Computed values

We ran RS-DDH on Ca3V2O8 in C2/m and found that its theoretical E_g is 5.8 eV. When Ca3V2O8 (R3c) is measured, the optical gap is 3.5 eV (fundamental absorption boundary, optical absorption).
We ran HSE06 on the (11-20) surface of Nb4GeC2Sb in P-6m2 (8.2 Å film) and found that its theoretical E_g is 0.0 eV.
We ran HSE12s on the (100) surface of KGdTe4 in P4/nbm (6.7 Å film) and found that its theoretical E_g is 1.5 eV.
We ran HISS on the (110) face of Li2UBr6 in #12 (11.3 Å thick layer) (remark: doubtful: the cells may be in different spin or electronic states, so their differences needn't come from the stated change) and found that its theoretical E_g is 4.4 eV.
We ran GGA-PBEsol on the (10-10) face of Pd6Ge2Sb in #189 (6.2 Å thick layer) and found that its theoretical E_g is 0.0 eV.
When the (100) face of NaZnAsO4 in #82 (12.8 Å thick layer) is calculated with HSE06, the theoretical E_g is 4.4 eV.
We ran GGA-PBEsol on a (001)-cut slab of BaSnCuSe3 (slab thickness of about 9 Å, indexed in the ordered cell, Se atoms nearest the surface replaced with S) and found that its theoretical E_g is 0.0 eV.
When CsKHgTe in #93 is calculated with r²SCAN, the theoretical E_g is 2.1 eV.
We ran HSE06 on the (101) surface of Ti4IrAu in P4/mmm (11.6 Å film) and found that its theoretical E_g is 0.0 eV.
We ran GGA-PBEsol on the (111) surface of Mg6Bi2N in Fm-3m (15.6 Å film) and found that its theoretical E_g is 0.0 eV.
When the (010) face of IrSn4 in #68 (23.0 Å thick layer) is calculated with r²SCAN, the theoretical E_g is 0.0 eV. When bulk IrSn4 (I41/acd) is measured, the band gap is 0 eV (a metal, no gap).
We ran HSE06 on a (11-20) film of SrNiSi2 (about 10 Å thick (on the ordered crystal's own axes), with Pt for the outermost Ni) and found that its theoretical E_g is 0.0 eV.